Computed values

r2SCAN+rVV10 run on RbKY2Ti2Sn2O12 (P2_1) finished: volume = 13.1 Å3/atom
r²SCAN run on Ca9W2O9 (P4/nmm) finished: volume = 13.9 Å3/atom
r2SCAN+rVV10 run on yttrium disilicate (C2/c) finished: volume = 12.0 Å3/atom [lab value: Y2Si2O7 (C2/m): volume = 12.91 Å³/atom (100 K, diffraction)]
r²SCAN run on BaMgCu (P4/nmm) finished: volume = 30.3 Å3/atom
r²SCAN run on Mo2OsB2 (P4/mbm) finished: volume = 11.1 Å3/atom
r2SCAN+rVV10 run on InSeS (P21/c) finished: volume = 25.8 Å3/atom
r²SCAN run on Sr3HgSnS4F4 (C222_1) finished: volume = 21.8 Å3/atom
r²SCAN run on RuW2O6 (P4_2/mnm) finished: volume = 10.9 Å3/atom
r2SCAN+rVV10 run on Ta32GaSe7 (P4mm) finished: volume = 18.2 Å3/atom
r2SCAN+rVV10 run on zirconium tritelluride (P2_1/m) finished: volume = 29.5 Å3/atom [lab value: volume = 28.95 Å³/atom (293 K, diffraction)]
r2SCAN+U+rVV10 run on MnHfO3 (R-3) finished: volume = 12.1 Å3/atom
r²SCAN run on BaLuHO2 (P3_221) finished: volume = 15.8 Å3/atom
PBE0 run on YHO (P21/c) finished: volume = 13.8 Å3/atom
r²SCAN run on CsCu2VTe4 (Pma2) finished: volume = 35.7 Å3/atom
r2SCAN+rVV10 run on Rh3Ge (Pm-3m) finished: volume = 13.7 Å3/atom
r²SCAN run on Li2Mg2HfO5 (C2/m) finished: volume = 9.7 Å3/atom